trigonal Sr2HgN (#164) by r²SCAN+rVV10 → formation energy -0.67 eV atom⁻¹
trigonal Na20Sr6P3 (#147) by r2SCAN → formation energy -0.32 eV atom⁻¹
cubic OsBe (#221) by r2SCAN → formation energy -0.01 eV atom⁻¹
hexagonal TlRh3Te2 (#191) by r2SCAN → formation energy -0.10 eV atom⁻¹
trigonal ZrSn2S6 (#164) by r2SCAN → formation energy -0.93 eV atom⁻¹
cubic La4CTe4 (#215) by r²SCAN+rVV10 → formation energy -1.45 eV atom⁻¹
monoclinic Cu14ZnB22O33 (#8) by r2SCAN → formation energy -1.93 eV atom⁻¹
ZnB2N2 (P-3m1) by r²SCAN+rVV10 → formation energy -1.10 eV atom⁻¹
Li9Hg (R-3m) by PBEsol → formation energy -0.12 eV atom⁻¹
Ga(NH2)F2 (Imm2) by HSE06+D3 → formation energy -1.55 eV atom⁻¹
NaCl-type dysprosium antimonide by r²SCAN+rVV10 → formation energy -1.39 eV atom⁻¹
orthorhombic Ti4Tc (#63) by r2SCAN → formation energy -0.25 eV atom⁻¹
tetragonal TlAg2AlTe4 (#82) by r²SCAN+rVV10 → formation energy -0.26 eV atom⁻¹
AcBiO2Se (Amm2) by r2SCAN → formation energy -2.18 eV atom⁻¹
trigonal RbSn2F3 (#164) by r²SCAN+rVV10 → formation energy -2.01 eV atom⁻¹
trigonal Na4Ti5O12 by r2SCAN → formation energy -2.98 eV atom⁻¹
YMg2 Laves phase by r2SCAN → formation energy -0.11 eV atom⁻¹; vs experimental value: formation enthalpy = -36.01 kJ/mol, or -0.1244 eV/atom (calorimetry)
rhombohedral ThRhH6 (#166) by PBEsol → formation energy -0.44 eV atom⁻¹
hexagonal W3Se2S4 (#189) by r²SCAN+rVV10 → formation energy -0.79 eV atom⁻¹
wurtzite indium(III) arsenide (#186) by HSE06+D3 → formation energy -0.28 eV atom⁻¹; vs experimental value: InAs (F-43m): formation enthalpy = -58.6 kJ/mol, or -0.304 eV/atom (298 K)
tetragonal Li2MgSiTe4 (#82) by r2SCAN → formation energy -0.76 eV atom⁻¹
Rb2BrCl5 (R-3m) by r²SCAN+rVV10 → formation energy -1.28 eV atom⁻¹
double perovskite barium indium niobate by PBEsol → formation energy -2.70 eV atom⁻¹
triclinic Cs2NaAs7 (#1) by r²SCAN+rVV10 → formation energy -0.42 eV atom⁻¹
rhombohedral Ba3W2O9 (#167) by r2SCAN → formation energy -2.92 eV atom⁻¹
monoclinic BST50 (BaSrTi2O6) (#8) by r²SCANh → formation energy -3.45 eV atom⁻¹
cubic NaPdP (#198) by r2SCAN → formation energy -0.52 eV atom⁻¹
Ga5GeP3S (C2221) by r2SCAN → formation energy -0.46 eV atom⁻¹
cubic Hf3InC (#221) by PBEsol → formation energy -0.52 eV atom⁻¹
cubic CaPd3P (#221) by PBEsol → formation energy -0.67 eV atom⁻¹
orthorhombic Rb3YP2 (#72) by r2SCAN → formation energy -0.80 eV atom⁻¹
Li4SrN2 (I41/amd) by r2SCAN → formation energy -0.53 eV atom⁻¹